Simulation summary

Compound	Space group	System	Theory	Remark	Result	experimental value
YPd	Cmcm	-2.4% strain applied along the [010] axis	r2SCAN	without LO-TO splitting	highest-frequency Γ mode without LO–TO splitting 180 cm⁻¹	-
Mg2Cd3S3Se2	R3m	+3% biaxial strain in the (0001) plane	optB88-vdW	-	atomic volume 27 Å^3/atom	-
wurtzite GaAs	P6₃mc	[0001]–[112̄0] shear strain: +2.25%	PBEsol	without LO-TO splitting	highest-frequency Γ mode without LO–TO splitting 264 cm⁻¹	GaAs (P63mc): highest zone-centre phonon 267 cm⁻¹ (nanostructure, Raman scattering at room temperature)
InGaZnO₄	R3m	-4.5% strain applied along the [112̄0] axis	PET-OMat-S (machine-learned potential)	-	E_strain 12.64 meV atom⁻¹; σ (uniaxial, tension positive) -7.486 GPa	-
SnHfO₃	R3̄c	-	r2SCAN	-	one-third of the trace of the high-frequency dielectric tensor 6.544; static refractive index n(0) averaged over directions 2.558; optical birefringence (extraordinary minus ordinary) 0.000	-
LaPtI	P3̄m1	+2.25% (0001) biaxial strain, out-of-plane dimension fixed	rev-vdW-DF2	-	lowest zone-centre optic mode frequency (negative when imaginary) 40.44 cm⁻¹	-
Mg₃Cd₂HgSe₆	P3m1	fixed Mg₃Cd₂HgS₆ cell	B3LYP	-	calculated band-gap energy 2.2 eV	-
SnGe₂SeTeS	Cm	-	optB86b-vdW	doubtful: it includes the strain energy of another functional's geometry	formation energy from the elements -0.3 eV per atom	-
ScRhPtSn	I4̄m2	-	HSE06	without LO-TO splitting	highest-frequency Γ mode without LO–TO splitting 275 cm⁻¹	-
Pd₂LiSn	Fm3̄m	-	r2SCAN+rVV10	-	formation energy from the elements -0.6 eV per atom	-
In₇P₂As₅	R3m	-	PET-OMAD-S (machine-learned potential)	-	atomic volume 27 Å^3/atom	-
GdTeF	P4/nmm	-	SevenNet-l3i5+D3(BJ) (machine-learned potential)	-	second-order elastic constant C44 39.53 GPa; isotropic Poisson ratio (VRH) 0.330; longitudinal wave velocity of the polycrystalline aggregate 3.974 km/s; shear sound speed (polycrystalline) 2.002 km/s; ΘD (elastic) 241.2 K	-